Simulation summary

| Crystal | Space group | Functional | Result | lab value |
|---|---|---|---|---|
| C19H20INO3 | P1 | HSE06 | computed band gap 2.01 eV | - |
| Ca3Pd7Cu2 | R-3m, rhombohedral | r2SCAN | absorption cross section per unit volume of a small sphere in water from 400 to 700 nm 19 μm²/μm³; absorption cross section per unit volume of a small sphere in water from 700 to 1350 nm 4.2 μm²/μm³ | - |
| NiAuF6 | R-3, rhombohedral | r²SCAN+U | effective DOS N_v (T = 300 K) 2.1e+20 cm^-3; energy offset ΔE to the next same-spin valence band 0.74 eV; energy separation between the spin-up and spin-down valence-band maxima 0.74 eV | - |
| HfTaSe4 | C2/m, monoclinic | r²SCAN+rVV10 | unscreened Drude plasma energy 3.48 eV; minimum unscreened plasma energy over polarizations 1.10 eV; lowest plasmon frequency 20.19 eV; solar-weighted absorptance of an optically thick sample 62 %; visible transmittance T_vis at a film thickness of 10 nm 48 %; spectral width of the hyperbolic regime 0.57 eV | - |
| Cs3AcU2Se6 | C2/m | r²SCAN+rVV10 | conduction-band density-of-states effective mass 0.59 m₀; CB effective density of states at room temperature 1.2e+19 cm^-3; energy of the next same-spin conduction band above the lowest conduction band 0.37 eV; energy distance to the bottom of the conduction band of opposite spin 0.24 eV; hole effective mass m_h* 7.6 m₀; density of states effective mass of holes 6.9 m₀ | - |
| Ca5Ge2Te2 | Cmce, orthorhombic | r²SCAN+rVV10 | V/N 27.8 Å^3/atom | - |
| Na3BO3 | P21/c, monoclinic | r2SCAN | B 2p electron count per atom (filled states) 1.1; occupied B 2p band center relative to the valence band maximum -3.96 eV; O 2p electron count per atom (filled states) 5.1; occupied O 2p band center relative to the valence band maximum -2.26 eV | - |
| ordered Cs0.25Rb0.75Br | Cmmm, orthorhombic | r²SCAN+rVV10 | electron effective mass m* 0.39 m₀ | - |
| Tl4CePu3O12 | C2/m, monoclinic | r²SCAN+U | first-neighbor distance r(Pu–O) 1.95 angstrom; first-neighbor distance r(Ce–O) 2.20 angstrom; first-neighbor distance r(Tl–O) 3.04 angstrom | - |
| AlSnS2 | C2/c, monoclinic | r²SCAN+rVV10 | ⟨q_Bader⟩(Al) 2.34 e; ⟨q_Bader⟩(Sn) 0.56 e; ⟨q_Bader⟩(S) -1.45 e | - |
| Ac2SF4 | R-3m | r2SCAN | F 2p electron count per atom (filled states) 5.4; occupied F 2p band center relative to the valence band maximum -4.19 eV | - |
| MnRu3Ir12 | P4/mmm, tetragonal | r2SCAN | Mn 3d electron count per atom (filled states) 5.6; occupied Mn 3d band centre relative to E_F -3.05 eV; Ru 4d electron count per atom (filled states) 7.2; occupied Ru 4d band centre relative to E_F -3.39 eV; Ir 5d electron count per atom (filled states) 7.8; occupied Ir 5d band centre relative to E_F -3.88 eV | - |
| NiAl4 | C2/c, monoclinic | r2SCAN | V/N 14.9 Å^3/atom | - |
| Co(BrO4)2·6H2O | P-3m1 | r²SCAN+rVV10 | V/N 9.7 Å^3/atom | volume = 10.53 Å³/atom (296 K, diffraction) |
| KAgHfF6 | P312 | r2SCAN | ⟨q_Bader⟩(K) 0.92 e; ⟨q_Bader⟩(Ag) 0.80 e; ⟨q_Bader⟩(Hf) 2.90 e; ⟨q_Bader⟩(F) -0.77 e | - |
| Rb2PbSnSb2 | P3m1, trigonal | r²SCAN+rVV10 shifted to the HSE06 gap | refractive index perpendicular to the c axis at 589 nm 4.24; refractive index for 589 nm light polarised parallel to the c-axis 2.87 | - |